Crystal, Space group, Method, Result, measured
BiNbO4, #36, HSE06, computed smallest valence-to-conduction band gap at the same k-point 3.926 eV, "BiNbO4 (P-1): optical gap = 3.36 eV (at an unstated temperature, by diffuse reflectance, on a polycrystal)"
Nb6SbAl, #200, r²SCAN, computed band-gap energy 0.0 eV, -
TaW3Se7Te, #156, rVV10, mean density of states in a window of roughly ±0.4 eV centred on EF 0.272 states/eV per atom; G_VRH 30.74 GPa; Young's modulus (Voigt–Reuss–Hill average) 76.47 GPa; stiffness matrix element C11 160.2 GPa; stiffness matrix element C12 39.64 GPa; stiffness matrix element C13 13.43 GPa, -
IrPd2Zn, I4/mmm, GGA-PBEsol, V/N 14 Å3/atom, -